{"formula": "MgGeN2", "sg": "P2_1/c, #14", "case": "ε_biax = +2% in the (010) plane, all other strains zero", "xc": "DFT-PBEsol", "mean nearest-neighbour distance [Å]": 1.937, "shortest center-to-vertex distance in the N coordination polyhedron [Å]": 1.899, "distance from nitrogen to the furthest atom in its first coordination sphere [Å]": 2.171}
{"formula": "Sc3Al2N5", "sg": "C2/m, #12", "case": "(100) biaxial strain, ε = -4.5%", "xc": "DFT-PBEsol", "elastic strain energy [meV atom⁻¹]": 70.01, "average of the two in-plane principal stresses (tension taken as positive) [GPa]": -25.97}
{"formula": "Cd2V2O7", "sg": "Fd-3m, #227", "xc": "TPSS", "remark": "doubtful", "hole effective mass (harmonic mean over directions) [mₑ]": 0.893}
{"formula": "Cr2As", "sg": "P4/nmm, #129", "experiment": "ordered moment = 1.2 μB (for Cr, 77 K, Cr II site)", "xc": "DFT-PBE", "electronic DOS in a window of about ±0.4 eV centered on the Fermi energy [states/eV per atom]": 0.905, "maximum site-projected spin moment [μB]": 1.329}
{"formula": "Eu2Zn5Pb", "sg": "Cmcm, #63", "xc": "PBE+U", "volume [Å3/atom]": 23.1}
{"formula": "fcc Cu", "experiment": "shear modulus = 48.3 GPa (293 K, 99.9% purity), Young's modulus = 130 GPa (fcc), C11 = 168 GPa (fcc, single crystal), C12 = 125 GPa (fcc), C44 = 75 GPa (from elastic measurements)", "xc": "GFN1-xTB (tight binding)", "arithmetic mean of the Voigt and Reuss shear moduli [GPa]": 19.02, "E_VRH [GPa]": 52.45, "C11 [GPa]": 87.65, "C12 [GPa]": 64.14, "C44 [GPa]": 26.27}
{"formula": "double perovskite Sr2MgMoO6", "sg": "I4/m, #87", "experiment": "band gap = 2.7 eV (powder, diffuse reflectance)", "xc": "revPBE", "computed E_g [eV]": 2.33}
{"formula": "KInSe2", "sg": "I-42d, #122", "case": "(001) biaxial strain, ε = +2%", "xc": "DFT-PBE", "m_e* [mₑ]": 0.27}
{"formula": "1T-IrTe2", "xc": "DFT-PBE", "electronic DOS in a window of about ±0.2 eV centered on the Fermi energy [states/eV per atom]": 0.585, "average electron speed at the Fermi level [10⁵ m/s]": 5.926}
{"formula": "S", "sg": "P3_121, #152", "experiment": "S (orthorhombic, Fddd): band gap = 2.6 eV", "xc": "DFT-HSE06", "computed E_g [eV]": 2.74}
{"formula": "LiDyPd4", "sg": "F-43m, #216", "xc": "DFT (LDA)", "magnetization M [μB/atom]": 0.79}
{"formula": "YGe2", "sg": "P6/mmm, #191", "xc": "DFT-r2SCAN", "electronic DOS in a window of about ±0.2 eV centered on the Fermi energy [states/eV per atom]": 0.448, "average electron speed at the Fermi level [10⁵ m/s]": 7.264}
{"formula": "orthorhombic Ba2SiO4", "sg": "Pnma", "case": "at 6 GPa", "experiment": "Ba2SiO4 (Pnma) at ambient pressure: volume = 15.84 Å³/atom (diffraction)", "xc": "PET-OMAD-S (machine-learned potential)", "volume [Å3/atom]": 14.7}
{"formula": "PtFe", "sg": "Pm-3m, #221", "case": "at p = 7.5 GPa", "experiment": "PtFe (P4/mmm) at ambient pressure: volume = 13.80 Å³/atom (diffraction)", "xc": "DFT-PBE", "volume [Å3/atom]": 13.8}
{"formula": "Ca2AuAgSb4", "sg": "P-4m2, #115", "xc": "DFT-r2SCAN", "electronic DOS in a window of about ±0.2 eV centered on the Fermi energy [states/eV per atom]": 0.503}
{"formula": "calcite CaCO3", "sg": "R-3c, #167", "xc": "DFT-r2SCAN", "computed smallest valence-to-conduction band gap at the same k-point [eV]": 5.758}
{"formula": "In5BN4P2", "sg": "P3m1", "case": "+2% biaxial strain in the (0001) plane, other dimensions held", "xc": "DFT-PBEsol", "elastic strain energy [meV atom⁻¹]": 9.724, "average of the two in-plane principal stresses (tension taken as positive) [GPa]": 4.674}
{"formula": "HfNi4Sn", "sg": "F-43m, #216", "case": "ε_biax = +2% in the (001) plane, all other strains zero", "xc": "DFT-PBEsol", "electronic DOS in a window of about ±0.2 eV centered on the Fermi energy [states/eV per atom]": 0.912, "elastic strain energy [meV atom⁻¹]": 12.52, "average of the two in-plane principal stresses (tension taken as positive) [GPa]": 7.438}
{"formula": "GaAl2As3", "sg": "P3m1, #156", "case": "(0001) biaxial strain, ε = +0.5%", "xc": "DFT-PBEsol", "lowest optical phonon frequency at Γ (imaginary shown as negative) [cm-1]": 58.59}
{"formula": "zinc-blende BeTe", "experiment": "BeTe (F-43m): highest zone-centre phonon = 461 cm⁻¹ (film, Raman scattering)", "xc": "DFT-PBE", "remark": "without LO-TO splitting", "ω_max(Γ) [cm-1]": 457}
{"formula": "SnSiO4", "sg": "P21/c", "xc": "MACE-MPA-0 (machine-learned potential)", "heat of formation [eV/atom]": -2.22}
{"formula": "NaAsF4", "sg": "R-3m", "xc": "DFT-r2SCAN", "volume [Å3/atom]": 12.4}
{"formula": "AlB2P3", "sg": "P-6m2, #187", "xc": "PBE+D3(BJ)", "crystal density [g cm⁻³]": 2.549, "mean nearest-neighbour distance [Å]": 2.005, "a-axis lattice constant [Å]": 3.224, "P-site bond length averaged over the 3 nearest neighbours [Å]": 2.034}
{"formula": "TiSiO4", "sg": "P6_3mc, #186", "case": "ε_biax = +1% in the (0001) plane, all other strains zero", "xc": "DFT-PBEsol", "remark": "doubtful", "elastic strain energy [meV atom⁻¹]": 2.878}